DFT results

* ordered Bi2S1.5Te1.5 (R3m, #160), -0.5% (0001) biaxial strain: PBE+D3(BJ) theoretical Eg 0.31 eV; vs measured: unstrained Bi2S1.5Te1.5 (alloy, R-3m): band gap = 0.2 eV (ARPES at 10-80 K)
* LaInTe3 (P3m1): r2SCAN+D3(BJ) VRH shear modulus G 12.07 GPa, modulus of elasticity (Hill average) 31.54 GPa, c11 50.75 GPa, c12 21.81 GPa, c13 18.21 GPa
* KAlSiO4 (P31c), -3% biaxial strain in the (0001) plane: AM05 orientationally averaged effective hole mass (harmonic average) 1.877 m_0, energy difference ΔE with respect to the unstrained lattice 10.15 meV per atom, ⟨σ∥⟩ (tension positive) -3.981 GPa
* VPtTe4 (P2/m, #10): DFT-PBEsol V/N 24.9 A^3/atom
* CaMg14W (P-6m2, #187): DFT-r2SCAN average DOS within approximately ±0.4 eV of the Fermi level 0.570 states/eV per atom
* baddeleyite-type titanium dioxide (P21/c, #14), P = 16 GPa: Buckingham (force field) V/N 9.0 A^3/atom; vs measured: TiO2 (P21/c) at ambient pressure: volume = 8.68 Å³/atom (diffraction)
* Fe2NiNO (I4mm), -1.6% biaxial strain in the (100) plane: DFT-PBE average DOS within approximately ±0.2 eV of the Fermi level 0.860 states/eV per atom, spin polarization P close to the Fermi level -54.52 %, highest spin moment of any atom 3.429 Bohr magnetons, energy difference ΔE with respect to the unstrained lattice 5.189 meV per atom, ⟨σ∥⟩ (tension positive) -4.825 GPa
* ordered Hf0.5Zr0.5SiO4 (Cmm2, #35), cell parameters taken from HfZrTi2O8: DFT-PBE orientationally averaged effective hole mass (harmonic average) 2.742 m_0
* HfZrTi2Se8 (P3m1): rev-vdW-DF2 average DOS within approximately ±0.4 eV of the Fermi level 0.308 states/eV per atom
* ordered SnZr0.5Ti0.5O3 (P4mm, #99): DFT (LDA) theoretical direct gap Eg,dir 1.544 eV
* ordered InSb0.25As0.5P0.25 (P-42m, #111): PBE+D3(BJ) theoretical Eg 0.00 eV
* Ag2Cu3NiSn2 (Pm, #6), -3% [010] uniaxial strain: DFT-PBE lattice constant a 5.690 Å, b 4.308 Å, lattice parameter c 5.884 Å, ρ_calc 9.099 g/cc, mean NN distance 2.664 Å, shortest Ni–X distance (X in the first shell) 2.651 Å